DFT results

| compound | space group | case | method | V/N [A^3/atom] | measured |
|---|---|---|---|---|---|
| orthorhombic TaNbAsP | Pmm2 | +0.75% biaxial strain in the (001) plane | MACE-MPA-0 (machine-learned potential) | 16.7 | - |
| NaNbO3 | R3m | - | PET-OMat-S (machine-learned potential) | 13.1 | NaNbO3 (Pbcm): volume 11.92 Å³/atom (diffraction) |
| tetragonal Ta2Nb2CN3 | I4/mmm | at 2.5 GPa | CHGNet 0.3.0 (machine-learned potential) | 11.0 | - |
| rhombohedral Al2O3 (aluminum(III) oxide) | R3m | - | rigid-ion Morse (force field) | 8.8 | Al2O3 (R-3c): volume 8.47 Å³/atom (diffraction) |